Simulation summary

In experiments on NiTi (Pm-3m), a = 3.01 Å (B2, approximate value, 50 at.% Ni) and the density is 6.5 g/cm³ (β). According to PBEsol, B2 NiTi has a lattice parameter a of 2.968 Å, a crystallographic density Dx of 6.770 g/cm³ and a mean nearest-neighbour distance of 2.570 Å.
Experiment gives Ag3Sn (Pmmn) a = 4.78, b = 5.968, c = 5.184 Å (diffraction, on the paper's own axes). Experiment gives unstrained Ag3Sn (Cu3Ti type (oP8), Pmmn) a density of 9.93 g/cm³. At the PBEsol level, epsilon-Ag3Sn (space group #59) ((001)-plane biaxial strain: +2.4%) shows a lattice parameter a of 4.883 Å, a b-axis lattice constant of 6.062 Å, a c of 5.009 Å, a crystallographic density Dx of 9.907 g/cm³, a mean nearest-neighbour distance of 2.894 Å and a min. Sn–1NN distance of 2.904 Å.
According to r2SCAN, YPaO4 (space group I41/amd) (+3% biaxial strain in the (001) plane) has a lattice parameter a of 5.528 Å, a c of 10.56 Å, a crystallographic density Dx of 7.902 g/cm³, a mean nearest-neighbour distance of 2.331 Å, a min. Pa–1NN distance of 2.317 Å and a longest Pa bond length in the first coordination shell of 2.317 Å.
According to LDA, ordered Ga0.75Al0.25N (space group #156) ((0001)-plane biaxial strain: +0.5%) has a lattice parameter a of 3.156 Å, a c of 10.18 Å, a crystallographic density Dx of 5.526 g/cm³, a mean nearest-neighbour distance of 1.916 Å, a min. Ga–1NN distance of 1.928 Å and a longest Ga bond length in the first coordination shell of 1.945 Å.